{"compound": "NaCrSe2", "space_group": "P-3m1", "system": "at 3 GPa", "method": "WC", "average volume per atom [A^3/atom]": 19.4, "lab value": "NaCrSe2 (R-3m) at ambient pressure: volume = 20.34 Å³/atom (4 K, diffraction)"}